Computed values

Calculations on γ-CuI ((111) in-plane biaxial strain of -1%) with PET-MAD-S 1.6 (machine-learned potential) yield a V/N of 26.8 Å3/atom. As measured, unstrained CuI (F-43m) has a volume of 27.74 Å³/atom (diffraction).
With PET-OMAD-S (machine-learned potential), we obtain for SnSi₂ [Fm3̄m, #225] a V/N of 22.4 Å3/atom.
With Tersoff (force field), we obtain for Ge₂Si [Imm2, #44] a V/N of 21.7 Å3/atom.
Calculations on Pb3Si3P8 [Pm] with PBE yield a V/N of 25.4 Å3/atom.
With MACE-MPA-0 (machine-learned potential), we obtain for ordered FeHf₀.₅Ti₀.₅O₃ [R3, #146] a V/N of 11.6 Å3/atom.
With rSCAN, we obtain for B2AsN [R3m] a V/N of 9.7 Å3/atom.
With PBE+D3(BJ), we obtain for Sb₂S₃ [R3̄m, #166] ((0001) in-plane biaxial strain of -2.4%) a V/N of 23.0 Å3/atom. When unstrained Sb2S3 (Pnma) is measured, the volume is 24.36 Å³/atom (diffraction).
With PET-MAD-S 1.6 (machine-learned potential), we obtain for rock-salt RbBr [Fm3̄m, #225] (pressurized to 2 GPa) a V/N of 37.1 Å3/atom. When RbBr (Fm-3m) at ambient pressure is measured, the volume is 40.65 Å³/atom (diffraction).
With RPBE, we obtain for fluorite-type MgF₂ a V/N of 10.8 Å3/atom. When MgF2 (P42/mnm) is measured, the volume is 10.73 Å³/atom (diffraction).
With r2SCAN, we obtain for Zr₂MgN₃Cl [P4/mmm, #123] a V/N of 13.8 Å3/atom.
Calculations on w-BN [P6₃mc, #186] (+0.5% uniaxial strain parallel to [0001]) with r2SCAN yield a V/N of 5.9 Å3/atom. Measurements on unstrained BN (F-43m) find a volume of 5.91 Å³/atom (diffraction).
With SevenNet-l3i5+D3(BJ) (machine-learned potential), we obtain for Bi3Se4Br [C2/m] (-0.8% uniaxial strain along [010]) a V/N of 28.2 Å3/atom.
With PBEsol, we obtain for CuAgZr₂Si₄ [P4̄m2, #115] a V/N of 15.8 Å3/atom.
With r2SCAN, we obtain for PtPdGeSi [Pm, #6] a V/N of 15.6 Å3/atom.
With SevenNet-0 (machine-learned potential), we obtain for ordered InGa₀.₅Al₀.₅O₃ [Cm, #8] ((001) in-plane biaxial strain of +1%) a V/N of 12.2 Å3/atom.
With PBE+D4, we obtain for Cd2SSe [P3m1] (at 1.5 GPa) a V/N of 26.3 Å3/atom.
With PET-OMat-S (machine-learned potential), we obtain for Pb3GeSn2 [P3m1] a V/N of 37.8 Å3/atom.
Calculations on ordered ScGa₀.₅Al₀.₅O₃ [R3, #146] with PBEsol yield a V/N of 10.2 Å3/atom.
Calculations on SiGe [Pm] (-1% biaxial strain in the (001) plane) with GFN1-xTB (tight binding) yield a V/N of 22.8 Å3/atom.
With PBEsol, we obtain for cubic CaTiO3 [Pm-3m] a V/N of 11.3 Å3/atom. In experiments on CaTiO3 (Pnma), the volume is 11.18 Å³/atom (298 K, diffraction).
Calculations on Co₄Rh₁₁Y₅C₄ [P4/mmm, #123] with PBE yield a V/N of 14.2 Å3/atom.
With PBEsol, we obtain for AgNb₂LiO₆ [R32, #155] (+1% uniaxial strain parallel to [0001]) a V/N of 11.4 Å3/atom.
Calculations on Sn₂HfGeO₈ [P2/m, #10] with MACE-MPA-0+D3(BJ) (machine-learned potential) yield a V/N of 11.7 Å3/atom.
With WC, we obtain for AuLa [Cmcm, #63] (pressurized to 2 GPa) a V/N of 25.7 Å3/atom.
Calculations on Mg4Sb2O [I4/mmm] with PBE yield a V/N of 20.0 Å3/atom.
With PBE, we obtain for NbSrAsO₆ [P312, #149] a V/N of 14.0 Å3/atom.
Calculations on ordered K₀.₅Li₀.₅TaO₃ [R3, #146] with PBE yield a V/N of 12.8 Å3/atom.
Calculations on CrB-type HfAl [Cmcm] with r2SCAN yield a V/N of 18.7 Å3/atom.
With PBE, we obtain for TaMoAs₃ [C2/m, #12] (+0.5% uniaxial strain parallel to [100]) a V/N of 18.4 Å3/atom.
Calculations on Cr₂Te₃ [P3̄1c, #163] ((0001) in-plane biaxial strain of +2%) with PBEsol yield a V/N of 24.2 Å3/atom. As measured, unstrained Cr2Te3 (P-31c) has a volume of 24.27 Å³/atom (diffraction).
Calculations on Ruddlesden-Popper Sr2TiO4 [I4/mmm] with SevenNet-0 (machine-learned potential) yield a V/N of 14.0 Å3/atom. Measurements on it find a volume of 13.58 Å³/atom (diffraction).
With PBE, we obtain for GeSc₂S₄ [I4̄m2, #119] a V/N of 20.8 Å3/atom.